Computed values

Task: estimate the GGA-PBE result for the point defect Ge_P in In4PN3 [P-43m] (1 of 4 replaced).
Answer: substitution energy 2.14 eV

Q: What does GGA-PBE give for a freestanding sheet of W2Mo2Se3STe4 (remark: doubtful)?
A: The harmonic average of the effective mass of holes over crystal directions is 0.724 m0.

Task: estimate the GGA-PBEsol result for a (100)-oriented surface of rutile TiO2 [P42/mnm] (t_film = 13.8 Å).
Answer: valence band maximum below the vacuum level 7.60 eV
Measurements on TiO2 (P42/mnm) find an ionisation energy of 7.36 eV (single crystal, (001) face, photoelectron spectroscopy).

Q: What does GGA-PBEsol give for a (110)-oriented surface of rock-salt TiC [Fm-3m] (t_film = 9.1 Å)?
A: The E_surf is 3.97 J m⁻².
In the lab, TiC (Fm-3m) shows a mean surface energy of 1.19 J/m² (face).

Q: What does GGA-PBEsol give for the (10-10) surface of NbReSi [P-62m] (5.9 Å film)?
A: The theoretical electronic band gap is 0.00 eV.
As measured, bulk NbReSi (Ima2) has a band gap of 0 eV (a metal, no gap).

Task: estimate the r²SCAN result for NaKCl2 [Cmcm].
Answer: harmonic average of the effective mass of holes over crystal directions 4.569 m0

Q: What does vdW-DF-cx give for a (001)-oriented surface of Pd [Fm-3m] (t_film = 5.9 Å)?
A: The DOS near E_F (about ±0.2 eV) is 2.233 states/eV per atom.

Task: estimate the SevenNet-l3i5+D3(BJ) (machine-learned potential) result for the point defect Va_Ta⁰ in TaNb2N3 [R32] (in-plane strain: -1% biaxial, plane: (0001), cell size: 24 atoms, μ_i = μ_i(pure element)).
Answer: energy of formation 4.19 eV